Task: estimate the r2SCAN+rVV10 result for Pt2CrSe6 (C2/m).
Answer: volume 21.7 Å³ per atom

Q: What does DFT-r2SCAN give for CuPt2S4 (P2/m)?
A: The volume is 17.9 Å³ per atom.

Q: What does DFT-r2SCAN give for SrHfO3 (strontium hafnate) (Cmcm)?
A: The volume is 13.7 Å³ per atom.

Task: estimate the DFT-r2SCAN result for CaCu5-type YbNi5.
Answer: volume 13.1 Å³ per atom
Measurements on YbNi5 (P6/mmm) find a volume of 13.44 Å³/atom (diffraction).